Computed values

HSE03 run on RhPt3O8 in P2/m finished: maximum local spin moment = 0.402 μB
DFT (r2SCAN) run on EuH2 in P42/mnm finished: maximum local spin moment = 6.485 μB
DFT (PBE) run on Y2CoSb2 in P6_3/mmc finished: maximum local spin moment = 0.980 μB
vdW-DF run on NaMnO2 in P-1 finished: maximum local spin moment = 3.460 μB; vs lab value: ordered moment = 2.92 μB (for Mn, neutron powder diffraction)
vdW-DF-cx run on MnCl2 in C2/m, ε_[100] = +2%, uniaxial finished: maximum local spin moment = 4.572 μB, elastic strain energy = 1.321 meV atom⁻¹, axial stress under uniaxial loading (tensile positive) = 1.020 GPa
DFT (r2SCAN) run on Ca2PbV2O8 in R3m finished: maximum local spin moment = 0.000 μB
DFT-LDA run on CrN in I4/mmm, biaxially strained by +0.5% in the (001) plane finished: maximum local spin moment = 2.051 μB; vs lab value: unstrained CrN (orthorhombic, Pnma): ordered moment = 2.4 μB (for Cr)
DFT (r2SCAN) run on Li5MnCo4O10 in C2/m finished: maximum local spin moment = 3.660 μB
DFT (PBE) run on ZrFeAl in Amm2 finished: maximum local spin moment = 1.830 μB
HSEsol run on Ba2HgFeS4 in P4/mmm, biaxially strained by +0.5% in the (110) plane finished: maximum local spin moment = 3.276 μB
DFT (PBEsol) run on CuGa2O4 in Fd-3m (remark: not the ground state) finished: maximum local spin moment = 0.565 μB
DFT (PBEsol) run on La2NiSnO6 in P4/mmm, constrained to the La2NiGeO6 lattice (remark: doubtful) finished: maximum local spin moment = 0.403 μB
DFT (PBE) run on Sr2AlMnO5F in Pmmm (remark: not the ground state) finished: maximum local spin moment = 2.353 μB
hybrid DFT (HSE06) run on NaBa3Ru2O9 in P6_3/mmc (remark: not the ground state) finished: maximum local spin moment = 1.272 μB
DFT (PBEsol) run on BaLaCo2O6 in P4/mmm, under biaxial strain of +2% in the (001) plane, other dimensions fixed (remark: doubtful) finished: maximum local spin moment = 1.742 μB, elastic strain energy = 9.805 meV atom⁻¹
rev-vdW-DF2 run on FeI2 in P-3m1, -1.5% biaxial strain in the (0001) plane finished: maximum local spin moment = 3.327 μB, elastic strain energy = 2.679 meV atom⁻¹, average in-plane normal stress (+ tensile, − compressive) = -1.061 GPa; vs lab value: unstrained FeI2 (P-3m1): ordered moment = 3.7 μB (for Fe)
PBE+U run on GdHfMn4 in P63/mmc finished: maximum local spin moment = 7.030 μB
vdW-DF2 run on La2FeAlO6 in Fm-3m finished: maximum local spin moment = 3.911 μB
revPBE+U run on MnS in R-3m finished: maximum local spin moment = 4.515 μB; vs lab value: MnS (α, Fm-3m): ordered moment = 5 μB (for Mn, low temperature, neutron diffraction)
PBE+U run on Na2PtCrF7 in Cc finished: maximum local spin moment = 2.980 μB
DFT (PBE) run on Cr4Ga13Si4 in F-43m finished: maximum local spin moment = 0.460 μB
hybrid DFT (HSE06) run on Sr2NiTeO6 in I4/m, ε_[001] = +1%, uniaxial (remark: not the ground state) finished: maximum local spin moment = 1.729 μB
DFT-LDA run on FeMnO2 in C2/m finished: maximum local spin moment = 4.044 μB
HSE03 run on CoGe in Pm-3m finished: maximum local spin moment = 1.088 μB